Calculated properties

B2 ScZn(110) surface in Pm-3m, no. 221, 14.0 Å thick layer
functional: PBEsol
work function: 3.88 eV

La4MnOS6 in P63mc
functional: r2SCAN
remark: not the ground state
a-axis length: 9.516 Å
length of lattice vector c: 6.857 Å
experimental value: a = 9.477, c = 6.825 Å (diffraction)

Zr3Ni in Cmcm, no. 63, Cu substituting for Ni (Cu_Ni), on 1 of 6 sublattice sites
functional: HSE06
remark: doubtful: it includes the strain energy of another functional's geometry
substitutional energy: 0.79 eV

IrRh2Al3(101) surface in P4/mmm, no. 123, 11.3 Å thick layer
functional: OFR2
remark: doubtful: it includes the strain energy of another functional's geometry
specific surface energy: 2.53 J/m^2